compound & symmetry & system & theory & remark & result & experimental value \\
\hline
InAg & P3m1 & - & DFT (PBEsol) & doubtful & density of states within about 0.2 eV of the Fermi level 0.309 states/eV per atom & - \\
HgZnK₂Br₆ & P4/mmm & under an applied pressure of 4.5 GPa & DFT (PBEsol) & - & lattice constant a 5.168 Å; lattice constant c 10.31 Å; density 4.968 g/cm³; mean distance to the nearest neighbour 2.720 Å & - \\
W₃TaS₇Se & P3m1 & biaxial ε∥ = +1.5%, (0001) plane & PBE+D3(BJ) & - & volume 18.5 Å³/atom & - \\
Al₂NiCo & P4/mmm & biaxial ε∥ = +3%, (001) plane & DFT (PBEsol) & doubtful & energy relative to the unstrained cell 6.551 meV/atom & - \\
CrLa₂CaO₆ & R3̄ & - & revPBE & - & density of states within about 0.2 eV of the Fermi level 0.595 states/eV per atom; spin polarisation near the Fermi level 100 %; largest spin moment on one atom 1.890 μB & - \\
PtCrTi₂ & Fm3̄m & - & r2SCAN meta-GGA & - & bulk modulus 201 GPa & - \\
AgNaClI & P4/mmm & - & PET-MAD-S 1.6 (machine-learned potential) & - & bulk modulus 30 GPa & - \\
ordered Sn₀.₁₂₅Si₀.₈₇₅ & P3m1 & +2% biaxial strain in (0001), no Poisson relaxation & r2SCAN meta-GGA & - & energy relative to the unstrained cell 11.15 meV/atom; mean in-plane stress, positive in tension 3.986 GPa & - \\
PtTe & R3̄m & biaxial ε∥ = -2.4%, (101̄0) plane & r2SCAN+rVV10 & - & calculated band gap 0.00 eV & unstrained PtTe (R-3m): band gap = 0 eV (a metal, no gap) \\
Pd₃PtGe₂Si₂ & Pm & applied [010]–[001] shear of +2.25% & DFT (PBEsol) & - & density of states within about 0.2 eV of the Fermi level 0.243 states/eV per atom; energy relative to the unstrained cell 1.823 meV/atom; shear stress 1.752 GPa & - \\
bismuth thiophosphate (BiPS₄) & Cmcm & - & DFT (PBEsol) & - & lowest optical phonon at the zone centre (negative if imaginary) -33.06 cm⁻¹ & - \\
MoMnN₂ & P6₃/mmc & - & DFT-LDA & - & volume 8.8 Å³/atom & - \\